When Al1 Fe6 Ge1 (#187) (spins alternating (0001) planes) is calculated with r²SCAN, the volume is 12.3 Å³/atom. We ran r²SCAN on Fe1 Ga1 Mn1 (#62) and found that its E_f is -0.17 eV atom⁻¹. When Ge1 S1 Se1 Sn1 (#6) (+0.75% shear strain between [100] and [001]) is calculated with r²SCAN+rVV10, the nearest-neighbor distance averaged over all atoms is 2.565 Å, the shortest Se–neighbor distance in the first coordination shell is 2.560 Å and the longest center-to-vertex distance in the Se coordination polyhedron is 3.440 Å. When Ru9Ni (P-6m2) is calculated with WC (remark: doubtful: it includes the strain energy of another functional's geometry), the E_f is 0.03 eV atom⁻¹. We ran PET-OMat-S (machine-learned potential) on stannite-type Cu2ZnGeSe4 (+2.25% biaxial strain in the (110) plane) and found that its strain energy Es is 7.922 meV/atom and its ⟨σ∥⟩ (tension positive) is 2.438 GPa. We ran optB86b-vdW on C1 Cu1 Mn2 (#166) and found that its DOS within ~0.2 eV of EF is 0.581 states/eV per atom, its mean Fermi speed is 2.789 10⁵ m/s, its DOS spin polarization near EF is -10.89 % and its highest spin magnetic moment among all atomic sites is 2.425 Bohr magnetons. We ran SCC-DFTB+LJ (tight binding) on C22H14 (#2) (at 0.5 GPa) and found that its calculated bandgap energy is 1.34 eV. Experiment gives C22H14 (P-1) at ambient pressure an optical gap of 1.84 eV (single crystal, 20 K, transmission EELS). When Ca1 O4 Y2 (#227) is calculated with AM05, the bulk modulus B0 is 113 GPa. We ran GGA-PBEsol on Ag1 Sc1 Se4 Zn2 (#6) and found that its bulk modulus B0 is 55 GPa. When B2 Fe1 Mo2 (#127) is calculated with r²SCAN, the a-axis length is 5.773 Å, the c-axis lattice parameter is 3.143 Å, the volumetric mass density is 8.539 g/cm^3, the nearest-neighbor distance averaged over all atoms is 2.127 Å, the shortest Mo–neighbor distance in the first coordination shell is 2.325 Å and the longest center-to-vertex distance in the Mo coordination polyhedron is 2.329 Å. In the lab, it shows a = 5.782, c = 3.148 Å (powder) and a density of 8.441 g/cm³. We ran GGA-PBEsol on N1 O2 Tl1 (#152) (+2.4% biaxial strain in the (0001) plane, other dimensions held) and found that its calculated smallest direct gap is 1.546 eV. When In2GaBP4 (P1) is calculated with r²SCAN, the volume is 20.3 Å³/atom. We ran GGA-PBEsol on Ga2 Mg1 N4 Sn1 (#38) and found that its reflectivity R(λ = 589 nm) is 20.87 %, its real refractive index (589 nm) is 2.635, its Im(ñ) at 589 nm is 0.325, its real refractive index (193 nm) is 2.532 and its Im(ñ) at 193 nm is 1.578. When FeAl (Pm-3m) (+1% uniaxial strain along [110]) is calculated with HSE, the calculated bandgap energy is 0.00 eV. As measured, unstrained FeAl (Pm-3m) has a band gap of 0 eV (metallic, no gap). When Co1 H6 Na1 Pb1 (#8) is calculated with MACE-MPA-0 (machine-learned potential) (remark: doubtful: it relaxed to a cell whose proportions differ from the given one's by over 8%), the E_f is -0.04 eV atom⁻¹. When Al1 As1 C2 Mn4 (#187) (spins ferromagnetic) is calculated with HSE, the calculated bandgap energy is 0.00 eV. We ran GGA-PBEsol on O2 Rb1 Sm1 (#166) (+0.75% uniaxial strain along [0001]) and found that its avg. transverse strain εT is -0.123 %. We ran r²SCAN on Co1 Na1 P2 V1 (#119) and found that its DOS within ~0.2 eV of EF is 0.479 states/eV per atom, its DOS spin polarization near EF is 11.38 % and its highest spin magnetic moment among all atomic sites is 0.962 Bohr magnetons. When As2 Mg2 Zn1 (#72) is calculated with HSE, the calculated bandgap energy is 0.30 eV. We ran r²SCAN on Ir1 Li2 Mg1 (#139) and found that its volume is 14.5 Å³/atom. We ran AM05 on zincblende AlAs (-2% biaxial strain in the (001) plane) and found that its strain energy Es is 6.565 meV/atom and its ⟨σ∥⟩ (tension positive) is -2.312 GPa. When Al2 As2 In1 Sb1 (#8) (on the lattice of InAl2P2Sb) is calculated with mBEEF, the hole effective mass (harmonic mean over directions) is 0.221 m0. We ran r²SCAN on Pt5Cu7 (Cm) (+3% biaxial strain in the (001) plane, other dimensions held) and found that its DOS within ~0.4 eV of EF is 0.634 states/eV per atom and its ⟨σ∥⟩ (tension positive) is 10.67 GPa. When As1 C1 Cd2 Cr4 (#164) is calculated with r²SCAN (remark: not the ground state; doubtful), the single-crystal elastic constant C33 is 284.6 GPa, the single-crystal elastic constant C44 is 77.09 GPa, the polycrystalline Poisson's ratio ν (Hill average) is 0.268, the isotropic aggregate VP is 5.826 km s⁻¹, the vt (polycrystal) is 3.278 km s⁻¹ and the elastic-constant Debye temperature TD is 456.3 K.